Computed values

Formula; Space group; Case; Theory; Gibbs free energy relative to the stable Pourbaix phases at 1.23 V and pH 7 [eV per atom]; Fraction of non-O, non-H atoms dissolved or released as gas at pH 7 and 1.23 V [%]; Pilling–Bedworth ratio for the O-containing solids formed at pH 7 and 1.23 V
tetragonal Ba2CuMoO6; I4/mmm, no. 139; pH: 7; a Pourbaix diagram (r²SCAN, with tabulated energies of ions and oxides); 0.22; 75; 0.2